DFT results

Hf₂TiCrN₄ [I4̄m2, #119] | SevenNet-0 (machine-learned potential) | V/N: 10.6 Å3/atom
IrRhP₄ [Pc, #7] | hybrid DFT (HSE06) | V/N: 14.9 Å3/atom
Rb₂VF₂Br₄ [I4/mmm, #139] | MACE-MPA-0+D3(BJ) (machine-learned potential) (remark: doubtful: it relaxed to a cell whose proportions differ from the given one's by over 8%) | V/N: 29.7 Å3/atom
RuCo₂NiRh₂Al₆ [Pmm2, #25] | DFT (r2SCAN) | V/N: 12.4 Å3/atom
RhCo [I4₁/amd, #141] | DFT (r2SCAN) (remark: doubtful) | V/N: 12.8 Å3/atom
CsAlTe₂ [I4/mcm, #140] | PET-MAD-S 1.6 (machine-learned potential) | V/N: 37.6 Å3/atom
HfCo2Ni2Ga3 [P-4m2] | MS2 | V/N: 12.6 Å3/atom
Ba3Ge4 [Immm] | DFT (PBEsol) | V/N: 29.3 Å3/atom [expt.: Ba3Ge4 (Cmmm): volume = 31.12 Å³/atom (diffraction)]
Sc₁₀SbAs₇Se₂ [Pm, #6] | PET-OMAD-S (machine-learned potential) | V/N: 20.3 Å3/atom
ordered Mg₀.₅Hg₀.₅Te [Pmn2₁, #31] | DFT (r2SCAN) | V/N: 34.6 Å3/atom
InHfZr₄N₄ [Cm, #8] | BEEF-vdW | V/N: 14.8 Å3/atom
YHOS [P2₁/m, #11] | DFT (r2SCAN) | V/N: 15.5 Å3/atom